NdPt (Pnma): calculated and measured properties

Formation energy
- calculated, DFT (r2SCAN): -1.252 eV/atom
- expt.: -208.8 kJ/mol, or -1.082 eV/atom (formation enthalpy, direct synthesis calorimetry at 1477 K)